Relaxed structures from a DFT study of Ca on Ti's site in PbTiO3 (P4mm)

They can include metastable forms and reference structures, such as a clean host or a free molecule. Learned potentials proposed many of the starting structures, and made any amorphous part.

A periodic cell (CaO36Pb12Ti11, charge -1, net moment 1 μB), relaxed in DD-RSH-CAM with forces of up to 0.16 eV/Å left:
60
Lattice="7.6846 -3.8423 4.4826 3.8423 7.6846 -4.4826 -3.8423 7.6846 4.4826" pbc="T T T"
Pb 3.825 7.704 -4.345
O 3.824 5.728 -2.842
Ti 5.766 5.756 -2.405
O 1.931 5.836 -0.699
O 5.821 5.86 -0.687
O 1.914 9.592 -0.651
O 1.959 1.97 -0.645
Pb 3.828 3.84 0.147
Pb -0.015 3.856 0.142
Pb 7.653 3.861 0.102
Pb -0.003 7.679 0.143
Pb -0.017 11.532 0.119
Pb 3.873 7.66 0.176
Pb 3.84 11.569 0.166
Pb 7.606 7.733 0.294
O 1.929 -0.182 1.487
O -0.206 1.941 1.542
O 4.049 1.935 1.516
O 1.945 4.048 1.537
O 7.684 1.901 1.644
O 9.54 3.843 1.637
O 7.643 5.809 1.637
O 1.921 7.696 1.633
O 1.953 11.504 1.61
O 5.791 -0.019 1.671
O 5.814 3.873 1.718
O -0.015 5.788 1.686
O 3.877 5.819 1.709
O 0.006 9.607 1.666
O 3.85 9.582 1.679
O 5.788 7.653 1.852
Ti 5.793 1.925 2.146
Ti 9.596 1.934 2.083
Ti 1.922 5.793 2.144
Ti 9.559 5.751 2.111
Ti 1.936 9.605 2.093
Ca 1.929 1.923 2.179
Ti 5.744 5.743 2.216
Ti 5.761 9.612 2.156
O 5.637 -1.856 3.837
O 1.989 9.608 3.791
O 5.71 1.92 3.867
O -1.828 5.633 3.877
O 1.936 5.729 3.861
O 5.762 5.7 3.934
O 5.704 9.617 3.888
O 2.12 1.726 4.39
Pb 0.017 7.715 4.599
Pb 3.836 7.698 4.617
Pb 3.855 3.828 4.721
O 5.678 0.03 6.12
O 0.024 5.702 6.092
O 5.748 7.678 6.139
O 1.92 3.842 6.217
O 5.771 3.844 6.215
O 3.845 5.74 6.209
O 3.873 1.957 6.341
Ti 1.907 5.785 6.62
Ti 5.77 5.78 6.611
Ti 5.781 1.916 6.658
